Compound; Symmetry; System; Functional; Remark; Result; measured
TiTa2NbC4; Cmmm; ε_biax = +0.8% in the (001) plane; DFT (PBE); -; volume per atom 11.1 Å³ per atom; -
YAl4N5; I4/mmm; -; DFT (r2SCAN); without LO-TO splitting; ω_max(Γ) 865 1/cm; -
Li2TiO3; C2/c; -2.4% biaxial strain in the (001) plane; DFT (r2SCAN); doubtful; hole effective mass (harmonic mean over directions) 1.284 mₑ; -
C2Si; P3m1; -3.6% biaxial strain in the (0001) plane; Tersoff (force field); -; "strain energy 556.1 meV per atom; average of the two in-plane principal stresses (tension taken as positive) -150.8 GPa"; -
MgZnGe2O6; R3; -; rigid-ion Morse (force field); -; "G_VRH 89.67 GPa; modulus of elasticity (Hill average) 232.3 GPa; single-crystal elastic constant C11 383.3 GPa; single-crystal elastic constant C12 147.9 GPa; single-crystal elastic constant C13 88.78 GPa; single-crystal elastic constant C33 309.0 GPa"; -
NbTi2VSi4; Pmmm; -; PET-OMAD-S (machine-learned potential); -; volume per atom 14.2 Å³ per atom; -
rock-salt PbTe; Fm-3m; +1% biaxial strain in the (001) plane; TASK; -; calculated bandgap 1.62 eV; unstrained PbTe (Fm-3m): band gap = 0.3 eV (298 K)
cinnabar-type HgSe; P3221; on the lattice of HgS; hybrid DFT (HSE06); -; calculated bandgap 0.96 eV; unstrained HgSe (F-43m): band gap = 0.0 eV (zero-gap material)
ZrTi3Si4; Cmc21; -; DFT (r2SCAN); -; ΔE_f -0.82 eV per atom; -
K2ZnSiSe4; I-4; -; PET-MAD-S 1.6 (machine-learned potential); without LO-TO splitting; ω_max(Γ) 411 1/cm; -
In3AsSb2; Imm2; under 2 GPa; PET-OMat-S (machine-learned potential); -; frequency of the lowest Γ-point optical mode (negative values denote imaginary frequencies) 35.54 1/cm; -
MoSiC2; R3m; ε_biax = +1.2% in the (10-10) plane; DFT (PBE); -; "near-Fermi-level density of states (DOS, window half-width ≈ 0.2 eV) 0.408 states/eV per atom; average Fermi velocity 2.994 10⁵ m/s; strain energy 4.195 meV per atom; average of the two in-plane principal stresses (tension taken as positive) 4.781 GPa"; -
forsterite (Mg2SiO4); Pnma; under 4.5 GPa; HSE06@PBE; -; calculated smallest valence-to-conduction band gap at the same k-point 6.871 eV; Mg2SiO4 (forsterite, Pnma) at ambient pressure: band gap = 7.8 eV
Sr2AlNbO6; P4/mmm; ε_biax = +0.8% in the (001) plane; DFT (PBE); -; calculated smallest valence-to-conduction band gap at the same k-point 1.158 eV; -
Sc2Se3; R-3m; -; PBE+D3(BJ); -; ΔE_f -1.67 eV per atom; -
SrAg2Si2; I4/mmm; ε_biax = +1% in the (001) plane; PBE+D3; -; volume per atom 20.2 Å³ per atom; unstrained SrAg2Si2 (I4/mmm): volume = 20.11 Å³/atom (diffraction)
GeO2; Pccn; -; DFT (r2SCAN); -; volume per atom 16.1 Å³ per atom; GeO2 (P42/mnm): volume = 9.20 Å³/atom (diffraction)
GaInBN3; P3m1; -; DFT (PBE); -; conduction-band effective mass 0.17 mₑ; -
rock-salt LiCl; Fm-3m; ε_biax = -2% in the (110) plane; DFT (PBEsol); -; static ε_r 10.4; unstrained LiCl (Fm-3m): static permittivity = 11.95 (tabulated)
monoclinic BaBiO3; C2/m; ε_biax = +2% in the (100) plane; DFT (PBE); -; "strain energy 8.487 meV per atom; average of the two in-plane principal stresses (tension taken as positive) 3.998 GPa; near-Fermi-level density of states (DOS, window half-width ≈ 0.2 eV) 0.038 states/eV per atom"; -
Pt2GaSb; Pmn21; -; vdW-DF-cx; doubtful: it includes the strain energy of another functional's geometry; ΔE_f -0.41 eV per atom; -
2H-WSe2; P63/mmc; -4.5% uniaxial strain along [0001], other dimensions held; GFN1-xTB (tight binding); -; calculated smallest valence-to-conduction band gap at the same k-point 1.871 eV; unstrained WSe2 (P63/mmc): smallest direct gap = 1.62 eV (spectroscopic ellipsometry)
Ga5As2Sb3; R3m; -1.5% uniaxial strain along [0001]; DFT (PBE); -; average transverse strain 0.307 %; -
PtPdGe2; Pmc21; on the lattice of PtNiGe2; revTPSS; -; near-Fermi-level density of states (DOS, window half-width ≈ 0.2 eV) 0.231 states/eV per atom; -